DFT results

We ran DFT-LDA on C2 Ge1 Si1 in #115 (biaxially strained by -1.5% in the (001) plane) and found that its m_e* is 0.31 m₀.
We ran MACE-MPA-0 (machine-learned potential) on Sn7Ge in Cm and found that its ΔE_f is 0.01 eV atom⁻¹.
When Mo4InSe8 in F-43m (+3% uniaxial strain along [110]) is calculated with PET-OMat-S (machine-learned potential), the strain-induced change in total energy is 4.667 meV/atom and the σ_uniaxial (tensile > 0) is 2.384 GPa.
When Hf3 O8 Zr1 in #38 is calculated with PBE0, the computed band gap E_g is 6.78 eV.
When InGaSe2 in R3m is calculated with PBE+D3(BJ), the directionally averaged hole effective mass (harmonic mean) is 0.119 m₀, the G_VRH is 16.94 GPa, the VRH-averaged elastic modulus E is 42.53 GPa, the C11 is 75.71 GPa and the C12 is 21.60 GPa.
We ran PW91 on half-Heusler TiNiGe and found that its C44 is 91.25 GPa, its Hill-averaged Poisson ratio is 0.264, its longitudinal wave speed c_L in a polycrystal is 6.235 km/s, its v_t (polycrystal) is 3.529 km/s and its Debye temperature from elastic constants is 471.7 K.
We ran SevenNet-0 (machine-learned potential) on TiNiGeSi in Pmn21 (remark: without LO-TO splitting) and found that its ω_max(Γ) is 342 cm^-1.
When LiSc in P4/nmm (P4/nmm order with 17% unlike pairs) is calculated with GGA-PBE, the density of electronic states g(E) within roughly 0.2 eV on either side of the Fermi level is 1.243 states/eV per atom.
When Cd2 Se1 Te1 in #156 is calculated with PET-MAD-S 1.6+D3(BJ) (machine-learned potential), the bulk modulus K is 43 GPa.
When As1 Ga7 P6 in #160 is calculated with PET-MAD-S 1.6 (machine-learned potential), the atomic volume is 20.6 Å3/atom.
When C1 Mg2 Na2 Te1 in #25 is calculated with PET-OMat-S (machine-learned potential), the lowest ω_opt(Γ) (< 0 if imaginary) is -70.67 cm^-1.
We ran DFT-LDA on Ge2 Si1 Sn1 in #8 (uniaxial strain ε = +2% along [100]) and found that its largest Sn–ligand distance in the first coordination shell is 2.642 Å and its average transverse strain is -0.398 %.
We ran r²SCAN on ilmenite-type ZnSiO3 in #148 (uniaxial ε_[1-100] = +1.5%, ε_⊥ = 0) and found that its computed band gap E_g is 4.14 eV.
When O2 Si1 in #46 (biaxially strained by +1% in the (001) plane) is calculated with CHGNet 0.3.0 (machine-learned potential), the atomic volume is 18.8 Å3/atom. In the lab, unstrained O2 Si1 (P3221) shows a volume of 12.58 Å³/atom (298 K, diffraction).
We ran PBE+D3(BJ) on Ba2ZnBi2 in Ibam (remark: doubtful: the gap is so narrow that the bands may be crossed or inverted) and found that its computed direct band gap is 0.315 eV.
When Pb3 Se1 Te2 in #187 (same cell size and shape as Ca3SeTe2) is calculated with rev-vdW-DF2, the G_VRH is 22.62 GPa, the VRH-averaged elastic modulus E is 61.17 GPa, the C11 is 81.36 GPa, the C12 is 58.37 GPa and the C13 is 59.91 GPa.
When cubic LaAlO3 (uniaxial ε_[111] = +1.6%, ε_⊥ = 0) is calculated with GGA-PBE, the computed band gap E_g is 3.43 eV. In the lab, unstrained LaAlO3 (amorphous) shows a band gap of 5.6 eV.
When Ag2 Al4 Cu3 Ni3 in #156 is calculated with MACE-MPA-0 (machine-learned potential), the lowest ω_opt(Γ) (< 0 if imaginary) is 58.35 cm^-1.
When 4H-Ge (under biaxial strain of +3% in the (10-10) plane, other dimensions fixed) is calculated with Tersoff (force field) (remark: without LO-TO splitting), the ω_max(Γ) is 313 cm^-1. When unstrained Ge (diamond, Fd-3m) is measured, the highest zone-centre phonon is 300.6 cm⁻¹ (Raman).
When C2 Ge1 Sn3 in #119 (uniaxial ε_[110] = +1.5%, ε_⊥ = 0) is calculated with GGA-PBE, the mean distance to the closest neighbouring atom is 2.327 Å, the shortest Sn–neighbor distance in the first coordination shell is 2.267 Å and the largest Sn–ligand distance in the first coordination shell is 2.582 Å.
When Hf1 Mo1 O5 in #107 (P = 2.5 GPa) is calculated with GGA-PBEsol, the lattice parameter a is 5.243 Å, the c-axis lattice parameter is 9.519 Å, the mass density is 4.499 g/cc, the mean distance to the closest neighbouring atom is 1.844 Å, the shortest Hf–neighbor distance in the first coordination shell is 1.962 Å and the largest Hf–ligand distance in the first coordination shell is 2.001 Å.
When Al3 As1 P2 in #44 is calculated with PET-OMat-S (machine-learned potential) (remark: without LO-TO splitting), the ω_max(Γ) is 424 cm^-1.
We ran DFT-LDA on SnMoS4 in P-6m2 (remark: doubtful: the gap is so narrow that the bands may be crossed or inverted) and found that its computed band gap E_g is 0.03 eV.
We ran MACE-MPA-0 (machine-learned potential) on Ba2ScNbS6 in Fm-3m and found that its ΔE_f is -1.59 eV atom⁻¹.
When YZrFe2Co2 in Imm2 is calculated with MACE-MPA-0 (machine-learned potential) (remark: without LO-TO splitting), the ω_max(Γ) is 248 cm^-1.
We ran GGA-PBE on Ba3ZrRuSnO9 in Amm2 and found that its atomic volume is 14.3 Å3/atom.
When Pd2 Pt3 Ru1 Si3 in #38 is calculated with r²SCAN, the ΔE_f is -0.64 eV atom⁻¹.
We ran GLLB-SC on MgCdS2 in R-3m (-2.4% uniaxial strain along [11-20]) and found that its computed band gap E_g is 2.66 eV.
We ran rVV10 on 2H-WS2 in #194 and found that its atomic volume is 18.6 Å3/atom. As measured, it has a volume of 17.68 Å³/atom (diffraction).
We ran r²SCAN on a sheet of NbMoS4 (+1.5% uniaxial strain in its plane, at right angles to a shortest lattice vector) and found that its density of electronic states g(E) within roughly 0.2 eV on either side of the Fermi level is 0.431 states/eV per atom.
When Li2GaAlO4 in C2221 (+2% biaxial strain in the (001) plane, other dimensions held) is calculated with SevenNet-0+D3(BJ) (machine-learned potential), the strain-induced change in total energy is 5.115 meV/atom and the average of the two in-plane principal stresses (tension taken as positive) is 3.638 GPa.
When rutile SnO2 in P42/mnm (-2% uniaxial strain along [001]) is calculated with rigid-ion Morse (force field), the atomic volume is 11.9 Å3/atom. Measurements on unstrained SnO2 (P42/mnm) find a volume of 11.92 Å³/atom (diffraction).